Task: estimate the r²SCAN result for Ti2FeS4 (Fd-3m, No. 227).
Answer: net magnetization 0.1 μB/atom

Q: What does r²SCAN give for Co4Ge (C2/c, No. 15)?
A: The net magnetization is 1.3 μB/atom.

Q: What does HSE12s give for Mn4YBaP4 (P4/mmm, No. 123) (P = 3 GPa)?
A: The net magnetization is 1.8 μB/atom.

Task: estimate the HSE06 result for Ni2Pt5 (I4/mmm, No. 139) (under uniaxial strain of +1.5% in the [110] direction) (remark: doubtful: the cells may be in different spin or electronic states, so their differences needn't come from the stated change).
Answer: net magnetization 0.6 μB/atom

Task: estimate the ωB97X result for Cs2CrOBr5 (I4mm).
Answer: net magnetization 0.1 μB/atom

Q: What does MVS give for Pt2ZrVS8 (P3m1, No. 156)?
A: The net magnetization is 0.1 μB/atom.

Q: What does BEEF-vdW give for CoUSb (F-43m, No. 216) (remark: doubtful)?
A: The net magnetization is 0.7 μB/atom.

Task: estimate the r²SCAN result for FeRuMg2O6 (R3, No. 146) (ordering with R3 symmetry, 54% of pairs unlike) (remark: doubtful).
Answer: net magnetization 0.8 μB/atom

Task: estimate the HISS result for Sm4SbSe3 (I4/mmm, No. 139) (-2% (001) biaxial strain) (remark: doubtful: the cells may be in different spin or electronic states, so their differences needn't come from the stated change).
Answer: net magnetization 2.9 μB/atom

Q: What does TM give for CoMgO2 (P4/mmm, No. 123) (remark: not the ground state)?
A: The net magnetization is 0.6 μB/atom.

Q: What does r²SCAN+rVV10 give for Sr2MnWO6 (P21/c) (+2.4% biaxial strain in the (100) plane) (remark: not the ground state)?
A: The net magnetization is 0.5 μB/atom.

Q: What does r²SCAN give for Ti3HfMn4 (Fmmm) (remark: doubtful)?
A: The net magnetization is 0.4 μB/atom.

Task: estimate the WC result for VLiSe2 (P-3m1, No. 164) (P = 4 GPa).
Answer: net magnetization 0.5 μB/atom

Task: estimate the r²SCAN result for SnCoBr6 (R-3, No. 148).
Answer: net magnetization 0.4 μB/atom

Task: estimate the HSE06 result for CdMn2SSe2 (Imm2) (on the lattice of CdZn2SSe2).
Answer: net magnetization 1.7 μB/atom

Q: What does r²SCAN give for CoIrRu4 (P3m1, No. 156) (under uniaxial strain of -2.4% in the [11-20] direction)?
A: The net magnetization is 0.3 μB/atom.

Q: What does LDA give for PbCrS2 (P4/nmm)?
A: The net magnetization is 0.8 μB/atom.

Task: estimate the PBEsol result for Cr4PdAlS8 (F-43m) (spins up-up-down-down).
Answer: net magnetization 0.0 μB/atom

Q: What does rVV10 give for ZnCoSe2 (P-4m2)?
A: The net magnetization is 0.0 μB/atom.

Task: estimate the PBEsol result for CrBaS2 (P4/nmm, No. 129) (+1.5% (001) biaxial strain).
Answer: net magnetization 1.0 μB/atom

Task: estimate the PBEsol result for Cu4Ti3 (I4/mmm, No. 139) (under uniaxial strain of +0.75% in the [110] direction).
Answer: net magnetization 0.0 μB/atom

Q: What does PBEsol+SOC give for Co2BaGe (P63/mmc, No. 194) (P = 1.5 GPa) (remark: doubtful)?
A: The net magnetization is 0.4 μB/atom.

Q: What does PBEsol give for Gd3Ga5O12 (Ia-3d)?
A: The net magnetization is 1.1 μB/atom.

Task: estimate the LDA result for C12H11Cl3CoN6 (P-1, No. 2) (P = 2 GPa).
Answer: net magnetization 0.1 μB/atom

Q: What does TM give for In2CuCoNi2 (P3m1, No. 156) (+3% (0001) biaxial strain)?
A: The net magnetization is 0.2 μB/atom.

Task: estimate the optB88-vdW result for Cu3Ti2 (I4/mmm, No. 139).
Answer: net magnetization 0.2 μB/atom

Task: estimate the r²SCAN result for Rh6NiPt (Cmmm).
Answer: net magnetization 0.3 μB/atom

Q: What does PBEsol give for NiPtCoFe (Pmmm, No. 47) (-1% (001) biaxial strain)?
A: The net magnetization is 1.4 μB/atom.
In the lab, unstrained Fe0.25Co0.25Ni0.25Pt0.25 (alloy, Fm-3m) shows a saturation moment per atom of 1.456 μB (50 K, isothermal magnetization curve).

Q: What does r²SCAN+D3(BJ)-ATM give for VHfS4 (P-3m1, No. 164)?
A: The net magnetization is 0.2 μB/atom.

Task: estimate the PBEsol result for CrSn2O6 (P42/mnm) (-0.8% uniaxial strain along [110]).
Answer: net magnetization 0.2 μB/atom

Task: estimate the r²SCAN-L result for IrFe4 (I4/m, No. 87).
Answer: net magnetization 2.2 μB/atom

Task: estimate the PBEsol result for NiB2O4 (C2/c) (spins up-down-up-down).
Answer: net magnetization 0.0 μB/atom